At the MEAM (force field) level, CoFe₂Mn (space group Immm, #71) (remark: without LO-TO splitting) shows a highest zone-center phonon frequency of 309 cm-1.

At the GGA-PBEsol level, Cu₄GaO₈V (space group I-4m2, #119) shows a volume of 10.9 Å³/atom.

According to PET-MAD-S 1.6 (machine-learned potential), AsIn₅N₂Sb₂ (space group C2, #5) has a volume of 24.3 Å³/atom.

According to PET-OMat-S (machine-learned potential), Ag₃Al (space group Pm-3m, #221) has a formation energy of -0.06 eV/atom.

According to GGA-PBE, S₃SeSn₂ (space group Ima2, #46) has a volume of 25.2 Å³/atom.

At the HSE06@PBE level, As2Se3 (space group C2/m) (+1.5% biaxial strain in the (100) plane) (remark: doubtful: the step to a band edge, which was taken from another method's bands, may not hold here) shows a computed band gap of 0.91 eV. Experimentally, unstrained As2Se3 (amorphous) has an optical gap of 1.8 eV (bulk glass).

According to Stillinger-Weber (force field), Hg₄S₂SeTe (space group P3m1, #156) (P3m1 order with 10% unlike pairs) has a volume of 27.7 Å³/atom.

According to GGA-PBE, Co₂Ge₂Pd₄Si (space group Pm, #6) (on the lattice of Pt2Pd4Ge2Si) has a density of states within about 0.2 eV of the Fermi level of 0.663 states/eV per atom, a spin polarisation near the Fermi level of -57.35 % and a largest spin moment on one atom of 1.300 μB.

At the MACE-MPA-0 (machine-learned potential) level, CdMgO₄Zn₂ (space group P3m1, #156) (-1% biaxial strain in the (11-20) plane) shows a volume of 13.3 Å³/atom.

At the GGA-PBEsol level, GeO₄Si (space group Cmmm, #65) (on the lattice of SnSiO4) shows a lowest optical phonon at the zone centre (negative if imaginary) of 166.3 cm⁻¹.

According to GGA-PBEsol, O₄SiSn (space group Cmmm, #65) (+2% biaxial strain in the (001) plane, other dimensions held) has a mean electron effective mass of 0.25 m_e.

According to GGA-PBE, zirconium(IV) silicate (ZrSiO₄) (space group F-43m, #216) has a volume of 23.7 Å³/atom. As measured, ZrSiO4 (I41/amd) has a volume of 10.94 Å³/atom (diffraction).

At the MACE-MPA-0 (machine-learned potential) level, MgO₂Pd (space group R-3m, #166) shows a lowest optical phonon at the zone centre (negative if imaginary) of 71.39 cm⁻¹.

According to GGA-PBE, iron orthovanadate (FeVO₄) (space group Cmmm, #65) has a net magnetic moment of 0.25 μB/atom.

According to GGA-PBE, CdHg₃S₂Se₂ (space group P3m1, #156) (remark: doubtful) has a formation energy of -0.32 eV/atom.

According to LDA, scandium trichloride (ScCl₃) (space group R-3, #148) (+4.5% biaxial strain in the (0001) plane) (remark: without LO-TO splitting) has a highest zone-center phonon frequency of 343 cm-1.

According to GGA-PBE, wurtzite indium monoantimonide (space group P6₃mc, #186) has a shear modulus (Hill average) of 18.69 GPa, a Young's modulus (Hill average) of 47.93 GPa and an energy relative to the zinc blende structure of 10.44 meV/atom. As measured, InSb (zincblende, F-43m) has a shear modulus of 24.2 GPa (isotropic polycrystal average) and a Young's modulus of 61.9 GPa (isotropic polycrystal average).

According to rSCAN, Ag₂Ni₃Sn₂ (space group C2/m, #12) (+0.75% uniaxial strain along [010]) has a volume of 17.0 Å³/atom.

According to GGA-PBEsol, CNNbZr (space group P4/mmm, #123) (+1.2% biaxial strain in the (001) plane) has a strain normal to the (001) plane of -0.382 %.

At the LDA level, HfSe₆Zr₂ (space group Immm, #71) shows a volume of 22.0 Å³/atom.

According to LDA, delta′-Al₃Li (+0.75% uniaxial strain along [111]) has a density of states within about 0.2 eV of the Fermi level of 0.309 states/eV per atom, a mean Fermi velocity of 12.02 10⁵ m/s, an energy relative to the unstrained cell of 0.248 meV/atom and a uniaxial stress, positive in tension of 0.746 GPa.

According to GGA-PBE, LaLiNb₃O₉Sr (space group P3m1, #156) has a volume of 13.2 Å³/atom.

At the HSE06@PBE level, InGaAl2P4 (space group P-42m) (-2.4% uniaxial strain along [001]) shows a computed smallest direct gap of 2.380 eV.

According to r²SCAN, a 2D form of PtS₂Se₂Zr (+3.2% biaxial strain in its plane) (remark: doubtful) has an ionization energy of 6.34 eV.

According to PET-OMat-S (machine-learned potential), As₃GaIn₂ (space group I-4m2, #119) (-0.8% biaxial strain in the (001) plane) has a lowest optical phonon at the zone centre (negative if imaginary) of 49.48 cm⁻¹.

At the PBE+D4+U level, magnesium metasilicate (MgSiO₃) (space group Ibam, #72) shows a computed band gap of 4.34 eV. In the lab, MgSiO3 (enstatite, Pbca) shows a band gap of 8.8 eV (300 K, normal-incidence specular reflectance).

According to PBE+D3(BJ), Zr2TiSnS8 (space group P2/m) (+1.5% uniaxial strain along [100]) has a density of states within about 0.4 eV of the Fermi level of 0.131 states/eV per atom, an energy relative to the unstrained cell of 1.663 meV/atom and a uniaxial stress, positive in tension of 1.751 GPa.

At the GGA-PBEsol level, Br₃Cl₃Cs₂Pb₂ (space group Pmm2, #25) shows a formation energy of -1.47 eV/atom.

At the GGA-PBE level, EuZnAlP2 (space group P21/m) (+0.75% uniaxial strain along [010]) shows a largest spin moment on one atom of 6.547 μB and a uniaxial stress, positive in tension of 0.564 GPa.

At the LDA (VWN) level, Cu₂La₂Mg (space group P4/mbm, #127) shows a density of states within about 0.2 eV of the Fermi level of 0.977 states/eV per atom.

At the r²SCAN level, LaPdSb₂ (space group P4/nmm, #129) shows a density of states within about 0.2 eV of the Fermi level of 0.630 states/eV per atom.

At the GGA-PBEsol level, Au₂CoIn (space group P3m1, #156) shows a density of states within about 0.2 eV of the Fermi level of 0.877 states/eV per atom, a mean Fermi velocity of 2.816 10⁵ m/s, a spin polarisation near the Fermi level of -64.12 %, a largest spin moment on one atom of 1.499 μB, a Drude plasma energy (mean over directions) of 5.128 eV and a Drude plasma energy (in the basal plane) of 5.088 eV.